Crystal & Space group & Case & Method & Remark & Result & experimental value \\
\hline
Li$_5$AgO$_4$ & C2/m, No. 12 & - & r2SCANh & - & calculated minimum direct band gap 2.601 eV; median photon energy of the optical transitions 5.591 eV & - \\
MnPd$_3$Zn$_4$ & P4/mmm, No. 123 & biaxially strained by -2% in the (001) plane & GGA-PBEsol & - & strain perpendicular to the (001) plane 3.671 % & - \\
chalcopyrite silver aluminum disulfide & - & under +1.5% shear between [110] and [001] & HSE & doubtful & hole effective mass (harmonic mean over directions) 1.204 m₀ & - \\
Ti$_2$SnSiO$_8$ & Imm2, No. 44 & - & GGA-PBEsol & - & m$_e$* 1.38 m₀ & - \\
VGe2 & I4/mmm & - & PET-OMat-S (machine-learned potential) & - & Hill shear modulus 88.87 GPa; isotropic Young's modulus in the Voigt–Reuss–Hill (VRH) scheme 217.2 GPa; elastic stiffness coefficient c$_{11}$ 199.8 GPa; elastic stiffness coefficient c$_{12}$ 125.0 GPa; elastic stiffness coefficient c$_{13}$ 75.56 GPa; elastic stiffness coefficient c$_{33}$ 222.9 GPa & - \\
CrB-type manganese monoboride & - & biaxially strained by +1.6% in the (010) plane & HSE & - & calculated band-gap energy 0.00 eV & unstrained MnB (Pnma): band gap 0 eV (a metal, no gap) \\
WAs & Pnma, No. 62 & - & DFT-LDA & - & V/N 15.8 Å³/atom & - \\
AgCu8In3 & R3m & - & PET-OMat-S (machine-learned potential) & without LO-TO splitting & ω$_{max}$(Γ) 293 cm-1 & - \\
Pt$_3$AgCu$_4$ & Pmm2, No. 25 & - & SevenNet-l3i5 (machine-learned potential) & - & E$_f$ -0.09 eV/atom & - \\
ZrNiAs & Cmcm & - & rev-vdW-DF2 & - & V/N 16.8 Å³/atom & - \\
BiSb$_3$S$_3$ & R-3m, No. 166 & ε$_{biax}$ = +2% in the (0001) plane, all other strains zero & HSE06+D3(BJ) & - & density of electronic states g(E) within roughly 0.4 eV on either side of the Fermi level 0.072 states/eV per atom & - \\
Fe$_3$NiN$_4$ & P-43m, No. 215 & - & PBEsol+SOC & - & density of electronic states g(E) within roughly 0.2 eV on either side of the Fermi level 0.607 states/eV per atom & - \\
elemental selenium & R-3m, No. 166 & - & r2SCAN+D3(BJ) & doubtful & length of lattice vector a 5.135 angstrom & - \\
Zr$_2$S$_3$Se & Pm, No. 6 & - & revTPSS & - & calculated band-gap energy 0.71 eV & - \\
VPdAu & Pmmm, No. 47 & +2% [001] uniaxial strain & GGA-PBEsol & - & V/N 14.7 Å³/atom & - \\
HgGaF$_5$ & Immm, No. 71 & - & r²SCAN & doubtful & hole effective mass (harmonic mean over directions) 1.578 m₀ & - \\
Zr$_4$PtIn$_2$Ga & I4/mmm, No. 139 & - & GAM & doubtful: it includes the strain energy of another functional's geometry & E$_f$ -0.46 eV/atom & - \\
C$_3$H$_3$ClN$_2$O$_3$ & P2$_1$/m, No. 11 & - & r2SCAN+D3(BJ) & - & Hill shear modulus 5.33 GPa; isotropic Young's modulus in the Voigt–Reuss–Hill (VRH) scheme 13.82 GPa; Voigt-Reuss-Hill Poisson ratio ν$_{VRH}$ 0.296 & - \\
YNi$_2$P$_2$ & P4/nmm, No. 129 & - & DFT-LDA & - & density of electronic states g(E) within roughly 0.2 eV on either side of the Fermi level 0.322 states/eV per atom & - \\
MoCuAl$_2$ & P4/mmm, No. 123 & ε$_{biax}$ = +2.4% in the (100) plane, all other strains zero & DFT-LDA & - & calculated band-gap energy 0.00 eV & - \\
zirconium orthosilicate & Cmmm, No. 65 & - & MACE-MPA-0 (machine-learned potential) & - & V/N 10.6 Å³/atom & ZrSiO4 (I41/amd): volume 10.93 Å³/atom (diffraction) \\
La$_3$Cu$_4$Sn$_4$ & I-43m, No. 217 & - & DFT-LDA & - & density of electronic states g(E) within roughly 0.4 eV on either side of the Fermi level 0.634 states/eV per atom & - \\
Mo$_2$CoPt$_2$CuAl$_2$ & P-4m2, No. 115 & - & GGA-PBEsol & - & E$_f$ -0.17 eV/atom & - \\
BaCrS$_2$ & P4/nmm, No. 129 & biaxially strained by +1.5% in the (001) plane & TM & - & V/N 24.1 Å³/atom & - \\
Sr6In2O & Fm-3m & - & r2SCAN+rVV10 & - & calculated band-gap energy 0.00 eV & - \\
C$_5$H$_5$ClIN & P2$_1$/m, No. 11 & -0.75% [001] uniaxial strain & r2SCAN+D4 & - & hole effective mass (harmonic mean over directions) 3.423 m₀ & - \\
Zr$_3$CrAl$_2$C$_2$ & P3m1, No. 156 & - & GGA-PBEsol & - & E$_f$ -0.51 eV/atom & - \\
Zr$_3$Ni$_4$Ge$_2$Si$_2$ & Immm, No. 71 & biaxially strained by +2% in the (010) plane & r2SCAN-L & - & density of electronic states g(E) within roughly 0.4 eV on either side of the Fermi level 0.423 states/eV per atom & - \\
NbNi3 & Pmmn & - & HSE & - & V/N 11.9 Å³/atom & volume 12.44 Å³/atom (diffraction) \\
LaHfSbO$_6$ & P312, No. 149 & - & DFT-LDA & doubtful & hole effective mass (harmonic mean over directions) 7.702 m₀ & - \\
MnPt$_2$ & Pnma, No. 62 & - & TM & doubtful: it includes the strain energy of another functional's geometry & E$_f$ -0.39 eV/atom & - \\
ZrGe3 & Cmcm & - & HSE & - & V/N 18.2 Å³/atom & - \\